Simulation summary

## ordered Sn0.125Ge0.125Si0.75 [Cm]
DFT (r2SCAN) results
speed of sound (shear waves, polycrystal): 4.174 km/s
Debye characteristic temperature from elastic data: 490.7 K

## TiO2 [Pnma]
PET-MAD-S 1.6 (machine-learned potential) results
mean atomic volume: 15.9 Å³/atom
observed: TiO2 (P42/mnm): volume = 10.41 Å³/atom (diffraction)

## ordered Sn0.375Ge0.375Si0.25 [Fmm2]
PET-OMat-S (machine-learned potential) results
Voigt–Reuss–Hill shear modulus: 33.97 GPa
polycrystalline Young's modulus (Hill): 83.37 GPa
ω_max(Γ) of the simulation cell: 340.1 cm⁻¹
mixing energy relative to Ge3Si and Sn3Si in the P-4m2 structure: 21.46 meV atom⁻¹
polycrystalline Poisson's ratio ν (Hill average): 0.227
Vickers hardness predicted by an empirical model: 5.130 GPa

## Hf2TiSe6 [P-3m1], V substituting for Ti, 1 in 4
PBE+D3(BJ) results
unit cell dimension a: 3.641 Å
c-axis lattice parameter: 17.93 Å
average bond length at the dopant site (6 nearest neighbors): 2.549 Å
lattice volume change on a per-atom basis: -0.598 %

## B2 KCl [Pm-3m]
r²SCAN+D4 results
remark: doubtful: it includes the strain energy of another functional's geometry
formation energy from the elements: -2.21 eV/atom
observed: KCl (sylvite, Fm-3m): formation enthalpy = -436.7 kJ/mol (298 K)

## HfTiS4 [P3m1]
vdW-DF-cx results
calculated largest Eg near the Fermi energy: 0.383 eV
calculated HOMO-LUMO gap: 0.383 eV

## Co2GaAs [P21], (001) face, film thickness 14.2 Å
DFT (PBEsol) results
WF: 4.59 eV

## FePI [Pmn21], point defect Sb(P), site fraction 1/8
DFT (PBEsol) results
calculated largest Eg near the Fermi energy: 0.250 eV
calculated HOMO-LUMO gap: 0.250 eV

## Ge3Si2C [Cm], point defect Bi(Ge) (next to 1 C), site fraction 1/18
DFT (r2SCAN) results
average DOS within approximately ±0.4 eV of the Fermi level: 0.108 states/eV per atom

## ScZn2Te3H [P-6m2], (11-20) face, film thickness 5.8 Å
AM05 results
remark: doubtful: it includes the strain energy of another functional's geometry
surface energy per unit area: 0.41 J m⁻²

## VW2N3 [Amm2], (010) face, film thickness 7.1 Å
r²SCAN+SOC results
WF: 4.56 eV

## LaY3O6 [P3m1], point defect La(Y)⁰ (site 3 of 3), pure-element reservoirs, 30-atom supercell
DFT (PBEsol) results
E_form: 0.43 eV